Simulation summary

[r2SCAN] Pb5S2I6 (space group C2/m), sheet, 3 layers: computed smallest direct gap = 2.159 eV [lab value: bulk Pb5S2I6 (C2/m): optical gap = 2.0 eV (approximate value, reflection spectra)]
[HSE06] SrO (strontium oxide), (10-11)-oriented slab, ~15 Å thick: computed smallest direct gap = 3.161 eV
[HSE06+D3] YFBr2 (space group Immm, orthorhombic), nanosheet, layer count 4: computed smallest direct gap = 5.089 eV
[HSEsol+SOC] Ag5F3Br2 (1 0 0) (space group C2/m, monoclinic), 20.6 Å thick layer: computed smallest direct gap = 1.091 eV
[r2SCAN+D3(BJ)] ordered Zr0.75Ti0.25S2 (space group R-3m, rhombohedral): computed smallest direct gap = 0.801 eV
[HSE06] BaSnCuSe3 (space group P21/m), (010) surface, 8.3 Å film: computed smallest direct gap = 1.233 eV
[HSE06] Ag2TeS2Se (space group Cmc21), (010) surface, 8.4 Å film: computed smallest direct gap = 2.349 eV
[HSEsol] ZnHgMg2Se4 (1 0 0) (space group I-42m, tetragonal), 14.8 Å thick layer: computed smallest direct gap = 2.109 eV
[HSE06] Ga6P5As (space group P31m), (10-10) surface, 17.4 Å film: computed smallest direct gap = 2.228 eV
[HISS+SOC] Sc4C2SSe (11-20) (space group P-6m2, hexagonal), 3.4 Å thick layer: computed smallest direct gap = 2.510 eV
[HSE06] Ga2HgSe2 (0 1 0) (space group C2/m, monoclinic), 9.3 Å thick layer: computed smallest direct gap = 1.436 eV
[r2SCAN+D3(BJ)+SOC] TiHf2Mg3N6 (1 0 0) (space group C2/m, monoclinic), 6.6 Å thick layer: computed smallest direct gap = 1.105 eV
[GW (G0W0@r2SCAN)] AlNaSe2 (1 1 0) (space group I-42d, tetragonal), 11.7 Å thick layer: computed smallest direct gap = 5.017 eV
[HSE06] SnPb2SeTe2 (11-20) (space group P3m1, trigonal), 8.9 Å thick layer: computed smallest direct gap = 1.511 eV
[HISS] Ag2CdI4 (silver cadmium iodide) (space group I-42m, tetragonal), (1 0 1) face, 11.3 Å thick layer: computed smallest direct gap = 3.724 eV
[HSEsol] ordered CdS0.2Te0.8 (11-20) (space group R3m, rhombohedral), 9.0 Å thick layer: computed smallest direct gap = 2.105 eV
[HSE06] ordered Cs0.6Rb0.4I, (100)-oriented slab, thickness ≈ 8 Å, indexed as {211} in the underlying cubic cell, Na substituted for the outermost Cs: computed smallest direct gap = 4.713 eV
[HSE06] Ca4PBr5 (0 1 0) (space group C2/m, monoclinic), 6.2 Å thick layer: computed smallest direct gap = 1.868 eV
[HISS] GaZn2AgS4 (1 0 0) (space group I-42m, tetragonal), 13.7 Å thick layer: computed smallest direct gap = 2.936 eV
[HSE06] Zn2MgTe3 (1 0 0) (space group I-4m2, tetragonal), 8.7 Å thick layer: computed smallest direct gap = 2.808 eV
[HSE06] Mg2HgZn2Se5 (space group R3m), (11-20) surface, 8.3 Å film: computed smallest direct gap = 2.526 eV
[HISS] Sc2Sr2O5 (0 1 0) (space group C2/m, monoclinic), 8.2 Å thick layer: computed smallest direct gap = 4.885 eV
[HISS] In2SeS (space group Pmn21), sheet, 3 layers: computed smallest direct gap = 2.139 eV
[HSE12s] AlInSrGe2 (11-20) (space group P3m1, trigonal), 4.4 Å thick layer: computed smallest direct gap = 0.832 eV
[mBEEF] Cd4HgSe5 (space group I-4m2): computed smallest direct gap = 0.767 eV
[HISS] PbO (lead(II) oxide) (space group P6_3mc, hexagonal): computed smallest direct gap = 3.182 eV, hole mass (harmonic mean over directions) = 1.101 m_e [lab value: PbO (P4/nmm): smallest direct gap = 2.84 eV (300 K, optical absorption)]
[sX-LDA] GeSi2 (0 0 1) (space group Pmna, orthorhombic), 11.0 Å slab, dangling bonds saturated with H: computed smallest direct gap = 1.199 eV
[HISS] BiSbTe3 (space group Pmn2_1, orthorhombic), nanosheet, layer count 2: computed smallest direct gap = 1.363 eV, hole mass (harmonic mean over directions) = 0.639 m_e
[HSE06] KBaHgSb (space group F-43m), (110) surface, 14.4 Å film: computed smallest direct gap = 1.051 eV
[HISS+SOC] HgCd2SSe2 (space group Cmc2_1, orthorhombic): computed smallest direct gap = 1.464 eV
[MS-PBEl] WC-type ZrSe (space group P-6m2), (11-20) surface, 21.2 Å film (remark: doubtful: the gap is so narrow that the bands may be crossed or inverted): computed smallest direct gap = 0.092 eV
[LDA] AlP3 (0001) (space group R-3m, rhombohedral), 9.1 Å thick layer: computed smallest direct gap = 0.536 eV